[PBE+D3(BJ)] Cl4Hf in P2/c, no. 13, uniaxial [001] strain of -1%: lattice constant a = 6.293 Å, lattice constant b = 7.423 Å, lattice constant c = 6.113 Å, density = 3.918 g/cm³, mean distance to the nearest neighbour = 2.374 Å, shortest distance from Hf to its first shell of neighbours = 2.308 Å; vs measured: Cl4Hf (P2/c): a = 6.327, b = 7.377, c = 6.2 Å (diffraction, on the paper's own axes); unstrained Cl4Hf (P2/c): density 3.9 g/cm³
[DFT-PBE] CSi in P3m1, no. 156: density of states within about 0.4 eV of the Fermi level = 0.249 states/eV per atom
[DFT-PBEsol] ordered Mg0.25Cd0.5Zn0.25S in P3m1, no. 156, P3m1 configuration, 10% heteroatomic pairs: volume = 22.7 Å³/atom
[DFT-PBE] matlockite-type ClFSr: volume = 20.5 Å³/atom; vs measured: volume 19.74 Å³/atom (diffraction)